As measured, unstrained LiAlO2 (P41212) has a volume of 10.43 Å³/atom (345 K, diffraction). With PET-OMat-S (machine-learned potential), we obtain for α-LiAlO2 (space group R-3m) (-4.5% uniaxial strain along [0001]) a volume per atom of 7.9 Å³/atom.
Calculations on WMoC2 (space group P-6m2, #187) with GGA-PBEsol yield an electrical resistivity at 300 K of 9.0 uOhm cm.